Simulation summary

BaSi in #63 by RPBE => cell volume per atom 32.7 Å3/atom [expt.: volume 30.97 Å³/atom (diffraction)]
ZrHf2C3 in #164 by r²SCAN => c-axis resistivity scaling figure of merit (ρ_0λ) 28.96 10⁻¹⁶ Ω m²
HgNa2O2 in #139, biaxial ε_∥ = -1.5%, (001) plane by PBE+D3(BJ) (remark: doubtful) => effective mass of electrons 0.55 m_0
SnAg in #164 by GGA-PBEsol (remark: without LO-TO splitting) => highest optical phonon frequency at Γ 152 cm^-1
VFeP in F-43m by GGA-PBEsol => Hill-averaged Poisson ratio 0.283, v_L (polycrystal) 7.968 km s⁻¹, transverse wave speed c_T in a polycrystalline solid 4.380 km s⁻¹, Debye temperature from elastic constants 629.9 K
β1-Ni3Si by LDA (remark: doubtful: the average over energy may be far from the value at the Fermi level itself, and can even change the other way) => density of states within about 0.2 eV of the Fermi energy 0.521 states/eV per atom, average electron speed at the Fermi level 1.547 10⁵ m/s
K2Te in #225, pressure: 3 GPa by GGA-PBEsol => cell volume per atom 37.9 Å3/atom [expt.: K2Te (Fm-3m) at ambient pressure: volume 46.50 Å³/atom (diffraction)]
L12 SnNi3 by GGA-PBEsol => formation enthalpy -0.24 eV per atom [expt.: SnNi3 (LT, P63/mmc): formation enthalpy -93.8 kJ/mol (298 K)]